Computed values

Ag2 Mn1 N2 (P$\bar{3}$m1, trigonal) by PW91 → average volume per atom 12.3 Å³ per atom
Co1 Cr2 Ga1 (Fm$\bar{3}$m, cubic), 1.5 GPa by RPBE → average volume per atom 13.0 Å³ per atom
InGaSTe (Fmmm), at 1 GPa by PET-OMat-S (machine-learned potential) → average volume per atom 27.1 Å³ per atom
O9 Pb3 Sn1 Ti2 (Pmm2, orthorhombic), (010) in-plane biaxial strain of +1.2% by PET-OMat-S (machine-learned potential) → average volume per atom 14.8 Å³ per atom
Pt6 Si2 Sn1 (P$\bar{6}$2m, hexagonal) by PBEsol → average volume per atom 15.5 Å³ per atom
L12 NbIr$_3$ by RPBE → average volume per atom 15.2 Å³ per atom [experiment: volume 14.75 Å³/atom (diffraction)]
titanium nitride by RPBE → average volume per atom 9.8 Å³ per atom [experiment: volume 9.51 Å³/atom (diffraction)]
La2LuNbO7 (Ama2) by MACE-MPA-0 (machine-learned potential) → average volume per atom 14.5 Å³ per atom
Rb5CuSe3 (P-62m), +2% biaxial strain in the (11-20) plane by PBE → average volume per atom 42.4 Å³ per atom
Hf3NbO8 (P-4m2) by CHGNet 0.3.0 (machine-learned potential) → average volume per atom 11.3 Å³ per atom
aluminum nitride by PBE+D2 → average volume per atom 10.6 Å³ per atom [experiment: volume 10.43 Å³/atom (diffraction)]
β-tin silicon, (001) in-plane biaxial strain of +2% by LAK → average volume per atom 15.3 Å³ per atom [experiment: unstrained Si (Fd-3m): volume 20.02 Å³/atom (298 K, diffraction)]
K2NiF4-type Sr$_2$MnO$_4$ by CHGNet 0.3.0 (machine-learned potential) → average volume per atom 13.4 Å³ per atom [experiment: volume 12.80 Å³/atom (diffraction)]
Al1 N3 Sc1 Y1 (C2/m, monoclinic), [001] axis strained uniaxially by -1.2% by PBE → average volume per atom 11.6 Å³ per atom
La2 Mg1 O4 (I4/mmm, tetragonal), (001) in-plane biaxial strain of +0.8% by PET-OMat-S+D3(BJ) (machine-learned potential) → average volume per atom 13.6 Å³ per atom
Bi1 Nb1 Te2 (P$\bar{3}$m1, trigonal) by PBE → average volume per atom 28.1 Å³ per atom
B2 N1 P1 (P$\bar{3}$m1, trigonal) by r2SCAN+rVV10 → average volume per atom 10.7 Å³ per atom
Al2 O6 Sr1 Zr1 (R32, rhombohedral) by PBEsol → average volume per atom 10.2 Å³ per atom
Ga2 In1 P3 (I$\bar{4}$m2, tetragonal) by GFN1-xTB (tight binding) → average volume per atom 23.4 Å³ per atom
Ba1 O6 Pb1 Zr2 (Pmm2, orthorhombic), (010) in-plane biaxial strain of -1.5% by PBE → average volume per atom 14.7 Å³ per atom
Sc1 Te2 Y1 (R$\bar{3}$m, rhombohedral) by PBEsol → average volume per atom 26.3 Å³ per atom
rhombohedral tungsten disulfide by LDA → average volume per atom 17.1 Å³ per atom [experiment: volume 17.74 Å³/atom (diffraction)]
Cd1 Mg3 O6 Zn2 (Pm, monoclinic) by vdW-DF-cx → average volume per atom 12.9 Å³ per atom
ZrNb2N3 (Immm), -1% biaxial strain in the (001) plane by PET-MAD-S 1.6 (machine-learned potential) → average volume per atom 11.2 Å³ per atom
CoNiCu (C2) by AM05 → average volume per atom 10.6 Å³ per atom
Hf2 N4 W1 Zr1 (P2/m, monoclinic) by PET-OMat-S (machine-learned potential) → average volume per atom 11.4 Å³ per atom
Ni2 O9 P2 V1 (I4cm, tetragonal) by PBE+U → average volume per atom 12.9 Å³ per atom
titanium monosilicide (Cmmm, orthorhombic), [001] axis strained uniaxially by -1% by PBEsol → average volume per atom 14.1 Å³ per atom
S (P3121), +2.4% biaxial strain in the (11-20) plane by PET-OMat-S+D3(BJ) (machine-learned potential) → average volume per atom 23.8 Å³ per atom [experiment: unstrained S (Fddd): volume 25.76 Å³/atom (298 K, diffraction)]
MoC (P63/mmc), at 10 GPa by LDA → average volume per atom 9.8 Å³ per atom
N5 Nb1 Ti4 (R$\bar{3}$m, rhombohedral) by GFN1-xTB (tight binding) → average volume per atom 8.6 Å³ per atom
C2 Hf1 Ta1 (P4/mmm, tetragonal) by PBEsol → average volume per atom 11.5 Å³ per atom